We ran MACE-MPA-0 (machine-learned potential) on orthorhombic CoNi₂B₃ (space group Cmcm, #63) and found that its heat of formation is -0.27 eV/atom.

We ran MACE-MPA-0 (machine-learned potential) on monoclinic ZrTiSe₄ (space group P2₁/m, #11) and found that its average volume per atom is 22.5 Å^3/atom. In the lab, ZrTiSe4 (P2/m) shows a volume of 23.13 Å³/atom (diffraction).

We ran DFT-LDA on orthorhombic VNbSe₄ (space group Cmmm, #65) (+1% biaxial strain in the (001) plane) and found that its D(E) averaged from about 0.2 eV below to about 0.2 eV above E_F is 0.760 states/eV per atom and its maximum local spin moment is 0.000 μB.

We ran HSE06@PBE on monoclinic Hf₃SiO₈ (space group P2/m, #10) (at 8 GPa) and found that its calculated direct gap E_g,dir is 4.988 eV.